Simulation summary

When InBN2 in P-4m2 is calculated with HSEsol, the calculated smallest direct gap is 1.940 eV.

When trigonal CGe9Si2 in P3m1, trigonal is calculated with DFT-r2SCAN, the DOS near E_F (about ±0.4 eV) is 0.075 states/eV per atom.

When tetragonal WBaO4 is calculated with sX-LDA, the calculated band gap E_g is 6.14 eV.

When hexagonal InNi5 in P-62m, hexagonal is calculated with PBEsol+SOC, the DOS near E_F (about ±0.2 eV) is 1.384 states/eV per atom, the highest spin magnetic moment among all atomic sites is 0.346 μB and the maximum magnitude of the site-projected orbital moment is 0.036 μB.

When triclinic BiIr4Sb3P4 in P1, triclinic is calculated with DFT-PBEsol, the Hill shear modulus is 98.36 GPa, the Young's modulus E in the Hill approximation is 245.3 GPa, the maximum phonon frequency at Γ (simulation cell) is 470.4 cm-1, the excess enthalpy over a mechanical mixture of P21/c IrSbP and P21/c IrBiP is 6.343 meV atom⁻¹, the Hill-averaged Poisson ratio is 0.247 and the polycrystalline longitudinal sound velocity is 5.190 km/s.

When cubic ZnCuTiMg in F-43m, cubic (at 10 GPa) is calculated with WC, the calculated band gap E_g is 0.00 eV.

When monoclinic LuY3B4 in Cm, monoclinic is calculated with SG4, the DOS near E_F (about ±0.4 eV) is 0.629 states/eV per atom.

When tetragonal AlCd2AgS4 in I-42m, tetragonal is calculated with DFT-PBEsol (remark: doubtful), the hole eff. mass (directional harmonic avg.) is 0.635 m_0.

When rhombohedral Mo2HfTi2 in R-3m, rhombohedral is calculated with DFT-PBEsol (remark: without LO-TO splitting), the highest phonon wavenumber at q = 0 (without LO–TO splitting) is 234 cm-1.

We ran TPSS on tetragonal Ni2PdMoGe2 in P4mm, tetragonal (-1% [001] uniaxial strain) and found that its DOS near E_F (about ±0.2 eV) is 0.831 states/eV per atom.

When orthorhombic InPt2Zn in Pmm2, orthorhombic is calculated with HSEsol, the lowest optical phonon frequency at Γ (imaginary shown as negative) is 46.01 cm-1.

When ScHfRuFe in F-43m is calculated with DFT-HSE06, the calculated band gap E_g is 0.00 eV.

When monoclinic Cd2CaNa2Te4 in C2/m, monoclinic is calculated with evGW0@PBEsol, the calculated band gap E_g is 2.04 eV.

We ran MS-PBEl on tetragonal AuRhZr2 in P4/mmm, tetragonal and found that its heat of formation is -0.64 eV/atom.

When D019 Ir3Mo (ε_biax = +2.4% in the (11-20) plane) is calculated with DFT-r2SCAN, the a-axis length is 5.584 Å, the length of lattice vector c is 4.492 Å, the theoretical density is 18.77 g/cm³, the mean distance to the closest neighbouring atom is 2.709 Å, the shortest bond length from Mo to its first coordination sphere is 2.714 Å and the longest Mo bond length in the first coordination shell is 2.796 Å. Experiment gives unstrained Ir3Mo (MgCd3 type, P63/mmc) a = 5.487, c = 4.385 Å.

We ran DFT-HSE06 on tetragonal ZnHg2Cd2S5 in I-4m2, tetragonal (remark: without LO-TO splitting) and found that its highest phonon wavenumber at q = 0 (without LO–TO splitting) is 298 cm-1.

When Sc3Ir2Zn in P4/mmm is calculated with DFT-HSE06 (remark: without LO-TO splitting), the highest phonon wavenumber at q = 0 (without LO–TO splitting) is 339 cm-1.

When tetragonal AlGaCu in P4/nmm, tetragonal is calculated with DFT-PBEsol, the DOS near E_F (about ±0.2 eV) is 0.284 states/eV per atom, the Hill shear modulus is 49.72 GPa, the Young's modulus E in the Hill approximation is 127.7 GPa, the directionally averaged bare plasma frequency is 7.891 eV, the in-plane Drude plasma frequency is 8.041 eV and the bare c-axis plasma frequency ω_p,c is 7.583 eV.

When cubic TaAg3Te4 in P-43m, cubic is calculated with DFT-r2SCAN, the effective mass of electrons is 1.06 m_0.

When rhombohedral Sc2ZnO in R3m, rhombohedral is calculated with MACE-MPA-0 (machine-learned potential), the Hill shear modulus is 57.83 GPa, the Young's modulus E in the Hill approximation is 148.2 GPa, the single-crystal elastic constant C11 is 215.9 GPa, the single-crystal elastic constant C12 is 91.45 GPa, the single-crystal elastic constant C13 is 52.73 GPa and the single-crystal elastic constant C33 is 195.6 GPa.

When Li2BaTiO4 in I-42m (+1.5% uniaxial strain along [001]) is calculated with DFT-r2SCAN, the a-axis length is 5.420 Å, the length of lattice vector c is 7.293 Å, the theoretical density is 4.078 g/cm³, the mean distance to the closest neighbouring atom is 1.994 Å, the shortest bond length from O to its first coordination sphere is 1.827 Å and the longest O bond length in the first coordination shell is 1.827 Å.

When ZnS in P3m1 is calculated with DFT-r2SCAN, the atomic volume is 19.6 Å³/atom. Measurements on ZnS (8-layer polytype, P63mc) find a volume of 19.71 Å³/atom (diffraction).

When orthorhombic Ni3Mo2NbTi6 in Cmmm, orthorhombic is calculated with DFT-PBEsol (remark: doubtful: it relaxed to a cell whose proportions differ from the given one's by over 8%), the atomic volume is 14.5 Å³/atom.

When Cs2HOCl in P21/m is calculated with DFT-r2SCAN (remark: doubtful), the hole eff. mass (directional harmonic avg.) is 4.302 m_0.